{"formula": "ordered Hg0.2Zn0.8Se0.6Te0.4", "sg": "#160", "xc": "HISS", "volume [Å³/atom]": 26.1}
{"formula": "ordered In0.25Al0.75N", "sg": "#6", "xc": "LDA", "volume [Å³/atom]": 11.3}
{"formula": "CrMoNi8", "sg": "P4/m", "xc": "SevenNet-l3i5 (machine-learned potential)", "volume [Å³/atom]": 11.3}
{"formula": "ordered Ba0.5Ca0.5O2", "sg": "#65", "xc": "WC", "volume [Å³/atom]": 14.3}
{"formula": "Cu3Au-type Ni3Sn", "case": "(001) in-plane biaxial strain of -1.5%", "expt.": "unstrained Ni3Sn (Pm-3m): volume = 13.03 Å³/atom (diffraction)", "xc": "revTPSS", "volume [Å³/atom]": 12.2}
{"formula": "beta-cristobalite SiO2", "sg": "#122", "case": "uniaxially strained by +1% along [100]", "expt.": "unstrained SiO2 (P3121): volume = 12.62 Å³/atom (diffraction)", "xc": "PBEsol", "volume [Å³/atom]": 15.5}
{"formula": "LuAgO2", "sg": "P63/mmc", "xc": "PBEsol+U+D3", "volume [Å³/atom]": 15.3}
{"formula": "Mo2Ru3Ag2Rh", "sg": "#38", "xc": "optPBE-vdW", "volume [Å³/atom]": 15.2}